r2SCAN+DMFT at 600 K with a fixed double counting, paramagnetic predicts that Y3Ni2Ga7 (space group Cmmm) has a paramagnetic DMFT band gap of 0.0 eV, a DMFT quasiparticle mass enhancement m*/mb of 1.10, a Sommerfeld coefficient γ per formula unit from DMFT of 13.2 mJ/(mol K²), a largest single-axis instantaneous local moment from dynamical mean-field theory of 1.00 Bohr magnetons and a largest long-lived local moment along one axis in paramagnetic DMFT of 0.00 Bohr magnetons. DFT (r2SCAN) gives the (110) surface of Th3Si2 (space group No. 127) an E_surf of 1.5 J/m2. diffusion Monte Carlo on cohesion (with LDA's fixed nodes) predicts that CaRbPO4 (space group No. 11) has an E_coh (DMC) of 5.34 eV atom⁻¹. DFT (r2SCAN) gives the (210) surface of cobalt pentlandite (Co9S8) a vacuum work function of 4.8 eV. DFT (r2SCAN) gives the (311) surface of spinel MgV2O4 (space group Fd-3m) (remark: may be polar) an E_surf of 1.6 J/m2. r2SCAN+rVV10 gives ordered Hg0.75Cd0.25S (space group No. 215) a density of 6.87 g/cm³, an energy relative to competing phases of 35 meV per atom and an energy of cohesion of 2.33 eV atom⁻¹. r2SCAN with spin-orbit coupling predicts that L21 ZnNi2Ge has an E_inv (r2SCAN, negative for inverted bands) of -2.70 eV. hybrid DFT (HSE06) gives Li2MgZrO4 (space group I-4m2) a theoretical Eg^dir of 4.93 eV and a theoretical Eg^SOC of 4.71 eV. hybrid DFT (HSE06) predicts that SnLiF5 (space group No. 15) has a theoretical Eg^dir of 6.89 eV. DFT (r2SCAN) predicts that HfY3N4 (space group No. 12) has a cell volume per atom of 14 Å³ per atom. the RPA on formation and cohesion (on r2SCAN's orbitals) gives InSc (space group No. 123) a cohesive energy E_coh from ACFDT-RPA of 3.67 eV atom⁻¹. DFT (r2SCAN) predicts that ZrTiC2 (space group R-3m) has a formation energy of -0.9 eV atom⁻¹. DFT (r2SCAN) predicts that Be15Ni2Ti2 (space group No. 166) has a cell volume per atom of 9 Å³ per atom. In experiments on Ti4O7 (room-temperature triclinic, P-1), the density is 4.32 g/cm³ (298 K, X-ray density). r2SCAN+U gives tetratitanium heptaoxide (space group No. 1) a density of 4.26 g/cm³ and an energy relative to competing phases of 4 meV per atom. r2SCAN+U predicts that Ti9Li4O20 (space group No. 88) has a bulk modulus B of 81 GPa. DFT (r2SCAN) gives double perovskite EuSr2SbO6 a G of 65 GPa and a tensile modulus of 169 GPa. r2SCAN+rVV10 gives Cd4Te3Se (space group Pmn21) a magnetization M of 0.0 μB/atom. DFT (r2SCAN) predicts that ordered PbTe0.5Se0.5 (space group No. 166) has a G of 27.5 GPa and a tensile modulus of 69 GPa. DFT (r2SCAN) predicts that FeBa3SbO7 (space group No. 63) has a magnetization M of 0.0 μB/atom. r2SCAN+rVV10 gives the (102) surface of Al2MgSiN4 (space group No. 121) a VBM depth below vacuum of 5.2 eV. DFT (r2SCAN) predicts that the (101) surface of murashkoite (iron(III) phosphide) has a vacuum work function of 5.1 eV. DFT (r2SCAN) predicts that the (100) surface of AuPd2Ti2 (space group No. 63) has an E_surf of 2.1 J/m2. r2SCAN+rVV10 predicts that Bi2Sr5Te2Se6 (space group No. 164) has a density of 5.60 g/cm³, an energy relative to competing phases of 12 meV per atom and an energy of cohesion of 4.10 eV atom⁻¹. As measured, InSe (P63/mmc) has a band gap of 1.27 eV (300 K, optical absorption). DD-RSH-CAM with spin-orbit coupling predicts that beta-InSe (space group P63/mmc) has a theoretical electronic band gap of 1.5 eV. As measured, FeO (Fm-3m) has a bulk modulus of 155 GPa (298 K). r2SCAN+U predicts that iron monoxide (space group No. 15) has a bulk modulus B of 162 GPa. DFT (r2SCAN) predicts that the (104) surface of Ga2PtPdLa (space group No. 129) has an E_surf of 1.2 J/m2. DFT (r2SCAN) predicts that the (111) surface of Sn4In3Fe3 (space group No. 229) has a vacuum work function of 4.2 eV. r2SCAN+U gives trirutile-type lithium hexafluoromolybdate(IV) (remark: the magnetic order is undecided) a maximum on-site magnetic moment of 1.11 Bohr magnetons, a magnetization of 0.23 T and an energy advantage of parallel spin alignment over the best alternative arrangement of 0.0 meV per magnetic atom. r2SCAN+rVV10 gives the (2-1-12) surface of Bi2BaO6 (space group No. 162) (remark: may be polar) an E_surf of 1.0 J/m2. DFT (r2SCAN) predicts that ZnRu3Zr8 (space group No. 89) has a formation energy of -0.3 eV atom⁻¹. DFT (r2SCAN) gives the (211) surface of Zn2Ti4O (space group No. 227) an E_surf of 1.9 J/m2. r2SCAN+rVV10 gives orthorhombic distrontium silicide a magnetization M of 0.0 μB/atom.